Formula & Space group & Case & Functional & Cell volume per atom [Å³ per atom] & expt. \\
\hline
AgGa3As2Se2 & Fmm2 & - & r²SCAN & 23.9 & - \\
Nb3In2C & P4_132 & - & r²SCAN & 16.4 & - \\
AlB2 & P6/mmm & - & r²SCAN & 8.5 & - \\
Bi2S6O21 & P-1 & - & r²SCAN & 13.5 & - \\
Fe4AlSi3 & R3 & - & r²SCAN & 11.4 & - \\
SrV4O9 & P4/n & - & r²SCAN & 13.3 & volume = 13.19 Å³/atom (diffraction) \\
LaRh3B2 & P6/mmm & - & r²SCAN & 13.6 & volume = 13.63 Å³/atom (diffraction) \\
SmMn2Ge2 & I4/mmm & - & r²SCAN & 18.6 & - \\
Zn3In2Te6 & R3 & - & r²SCAN & 32.3 & - \\
SrRu2B2 & Fddd & - & r²SCAN & 15.2 & - \\
NH4FePO4·H2O & Pc & - & r2SCAN+U+rVV10 & 8.4 & - \\
Ba3(PO4)2 & R-3m & - & r²SCAN & 14.7 & volume = 14.64 Å³/atom (diffraction) \\
Fe & Im-3m & no spin & r²SCAN & 10.1 & Fe (Im-3m): volume = 11.73 Å³/atom (diffraction) \\
Cs2SiH6 & Fm-3m & - & r²SCAN & 17.2 & - \\
Ba3Nb2O7 & I4/mmm & - & r²SCAN & 15.1 & - \\
rock-salt TaC & Fm-3m & - & r²SCAN & 11.1 & volume = 11.04 Å³/atom (diffraction) \\
HfAsTe & Immm & - & r2SCAN+D4 & 23.2 & - \\
TiCrAs & P-62m & - & r²SCAN & 14.9 & - \\
LiC3H2N7·H2O & P-1 & - & r2SCAN+rVV10 & 9.6 & volume = 9.96 Å³/atom (150 K, diffraction) \\
FePd10B3 & Fm-3m & - & r²SCAN & 13.3 & - \\
TaCo2B & Pnma & - & r²SCAN & 10.5 & - \\
MnIr7 & Fm-3m & - & r²SCAN & 14.1 & - \\
chalcopyrite AgGaSe2 & - & - & r2SCAN+rVV10 & 24.5 & volume = 24.42 Å³/atom (diffraction) \\
K2ZnCr4O14·2H2O & P-1 & - & r2SCAN+rVV10 & 13.0 & volume = 13.58 Å³/atom (diffraction) \\